First-principles data

We ran DFT-PBE on rhombohedral RuNi (space group R-3m) (+2% biaxial strain in the (0001) plane) and found that its electronic DOS in a window of about ±0.2 eV centered on the Fermi energy is 1.457 states/eV per atom, its energy difference ΔE with respect to the unstrained lattice is 15.71 meV per atom and its average in-plane normal stress (+ tensile, − compressive) is 9.798 GPa.
When tetragonal ThPt2Si2 (space group P4/nmm) (-3% biaxial strain in the (001) plane, other dimensions held) is calculated with CHGNet 0.3.0 (machine-learned potential), the energy difference ΔE with respect to the unstrained lattice is 36.72 meV per atom and the average in-plane normal stress (+ tensile, − compressive) is -11.35 GPa.
When orthorhombic PbGeO4 (space group Cmmm) is calculated with DFT-PBE, the formation energy is -1.05 eV atom⁻¹.
When Na2CaNiF7 (space group Ima2) is calculated with DFT-r2SCAN, the largest local spin magnetic moment μ_spin is 0.920 μ_B.
We ran SevenNet-l3i5 (machine-learned potential) on ZrGeO4 (space group P21) (remark: doubtful) and found that its volume per atom is 11.2 Å³ per atom. Experiment gives ZrGeO4 (I41/a) a volume of 10.41 Å³/atom (diffraction).
We ran DFT-HSE06 on trigonal GaInN2 (space group P3m1) and found that its theoretical minimum vertical band gap is 1.561 eV. Experiment gives In0.5Ga0.5N (alloy, wurtzite, P63mc) a band gap of 1.75 eV (film, 295 K, optical absorption).
We ran DFT-PBE on SrTiO3 (space group P4mm) (remark: doubtful: it includes the strain energy of another functional's geometry) and found that its ΔE relative to Pm-3m is -0.48 meV per atom.
We ran DFT-PBEsol on cubic MnS2 (space group Fd-3m) (spins alternating (001) planes) and found that its volume per atom is 16.7 Å³ per atom. Measurements on MnS2 (Pa-3) find a volume of 18.76 Å³/atom (diffraction).
We ran DFT-PBEsol on rhombohedral Zn4SSe3 (space group R3m) and found that its calculated density is 5.098 g cm⁻³, its mean distance to the closest neighbouring atom is 2.393 angstrom, its lattice constant a is 3.938 angstrom, its cell length c is 38.60 angstrom and its avg. NN distance at the Zn site (4 neighbors) is 2.413 angstrom.
We ran DFT-PBE on orthorhombic GeSi2N4 (space group Imma) (-0.8% biaxial strain in the (001) plane) and found that its longest Si–X distance (X = first-shell neighbor) is 1.914 angstrom and its lattice strain perpendicular to the (001) planes is 0.587 %.
We ran DFT-PBE on monoclinic In4Al2N3P3 (space group Cm) (+2.25% shear strain between [010] and [100]) and found that its mean distance to the closest neighbouring atom is 2.142 angstrom, its shortest center-to-vertex distance in the Al coordination polyhedron is 1.883 angstrom and its longest Al–X distance (X = first-shell neighbor) is 1.995 angstrom.
When ilmenite-type MnNiO3 (space group R-3) (+1.5% uniaxial strain along [1-100]) is calculated with DFT-PBE (remark: not the ground state), the average lateral strain is -0.475 %.
When monoclinic RhIr3O8 (space group P2/m) is calculated with vdW-DF2, the volume per atom is 11.6 Å³ per atom.
When Pb3ZnS4 (space group R-3m) (at 1 GPa) is calculated with PBE+D3, the theoretical electronic band gap is 0.15 eV.
We ran DFT-PBE on tetragonal Na4IrO4 (space group I4/m) and found that its volume per atom is 13.6 Å³ per atom.
We ran HSEsol on tetragonal TiSiS4 (space group P-4m2) and found that its theoretical electronic band gap is 1.51 eV.